Computed values

hybrid DFT (HSE06) run on A-type lanthana finished: E_f = -3.51 eV per atom [measured: formation enthalpy -1793.7 kJ/mol, or -3.7181 eV/atom (A-type hexagonal)]
r²SCAN+D4 run on ordered PBr1.5Cl1.5 [#1] finished: net magnetic moment μ = 0.00 μ_B/atom
r²SCAN+rVV10 run on NbSeBr3 [P2/c] finished: mass density = 4.83 g/cc, energy relative to competing phases = -2 meV atom⁻¹, crystal binding energy relative to isolated atoms = 3.77 eV per atom
r²SCAN+U run on BaHgCrF4 [#119] finished: net magnetic moment μ = 0.00 μ_B/atom
DFT (PBE) run on sodium tetrafluoroberyllate [#164] finished: theoretical band gap = 6.24 eV
r²SCAN+rVV10 run on KPbP [#186] finished: V/N = 30.6 Å3/atom
DFT (PBE) run on LuMn6Ge6 [#191] finished: theoretical band gap = 0.00 eV
DFT (r2SCAN) run on C15 YCo2, non-spin-polarized finished: V/N = 14.6 Å3/atom [measured: YCo2 (Fd-3m): volume 15.65 Å³/atom (diffraction)]
r²SCAN+rVV10 run on CsK2As [#225] finished: mass density = 3.47 g/cc, energy relative to competing phases = -8 meV atom⁻¹, crystal binding energy relative to isolated atoms = 1.90 eV per atom
r²SCAN+rVV10 run on Cs2VAs2 [#72] finished: mass density = 4.40 g/cc, crystal binding energy relative to isolated atoms = 3.20 eV per atom
DFT (r2SCAN) run on BeThO3 [#160] finished: E_f = -3.31 eV per atom
hybrid DFT (HSE06) run on Tl2Ag2HfSe4 [P42/mcm] finished: theoretical min. direct gap = 2.54 eV
hybrid DFT (HSE06) run on RuTeSe [P213] finished: theoretical band gap = 1.20 eV
hybrid DFT (HSE06) run on Ba2Ca2P2Te [#166] finished: theoretical band gap = 2.16 eV
DFT (r2SCAN) run on h-yttrium indium oxide finished: V/N = 14.0 Å3/atom [measured: volume 13.86 Å³/atom (diffraction)]
DFT (r2SCAN) run on NbPtGe [#62] finished: mass density = 12.45 g/cc, energy relative to competing phases = -9 meV atom⁻¹, crystal binding energy relative to isolated atoms = 5.91 eV per atom, electronic density of states at the Fermi level N(EF) = 0.53 per eV per atom
DFT (PBE) run on InGaO3 [#62], non-spin-polarized finished: E_f = -1.61 eV per atom
r²SCAN+U run on HgNiF5 [#15] finished: mass density = 6.35 g/cc, energy relative to competing phases = 16 meV atom⁻¹
DFT (r2SCAN) run on LaCeBi [I4/mmm] finished: largest local moment = 1.33 μB, spontaneous magnetization = 0.14 T, Fermi-level spin polarization magnitude = 10 %, energy of the lowest non-ferromagnetic order relative to the ferromagnetic state = 5 meV per magnetic atom
the RPA on the volume (on PBEsol's orbitals) run on NaGeO(AsO4) [C2/c] finished: volume in the random-phase approximation = 11.06 Å3/atom
r²SCAN+U run on FeAl3O6 [#146] finished: V/N = 8.9 Å3/atom
DFT (r2SCAN) run on BaPb2F6 [#99] finished: mass density = 6.91 g/cc, energy relative to competing phases = 52 meV atom⁻¹, crystal binding energy relative to isolated atoms = 4.49 eV per atom
DFT (r2SCAN) run on Sr2NiNbO6 [#139] finished: E_f = -2.67 eV per atom
DFT (r2SCAN) run on Li6NbPS8 [#216] finished: V/N = 27.3 Å3/atom
r²SCAN+rVV10 run on CsRuO3F3 [#146] finished: theoretical band gap = 2.14 eV
DFT (r2SCAN) run on Ti2AgAu [#25], non-spin-polarized finished: mass density = 9.98 g/cc, crystal binding energy relative to isolated atoms = 4.05 eV per atom, electronic density of states at the Fermi level N(EF) = 1.409 per eV per atom
GW (G0W0 from r²SCAN) run on lutetium oxysulfide [#164] finished: theoretical band gap = 4.74 eV [measured: optical gap 4.48 eV (at an unstated temperature, by diffuse reflectance, on a powder)]
DFT (r2SCAN) run on Lu4Zr3O12 [#2] finished: net magnetic moment μ = 0.00 μ_B/atom
r²SCAN+U run on Sr2CuTiO5 [#99] finished: mass density = 5.11 g/cc, energy relative to competing phases = 66 meV atom⁻¹
hybrid DFT (HSE06) run on GaSnPN4 [#82] finished: theoretical band gap = 3.20 eV
DFT (r2SCAN) run on Cu2ZnTiS4 [#16] finished: V/N = 20.3 Å3/atom
DFT (r2SCAN) run on M-YTaO4 [C2/c] finished: electronic contribution to the dielectric constant from r2SCAN = 4.29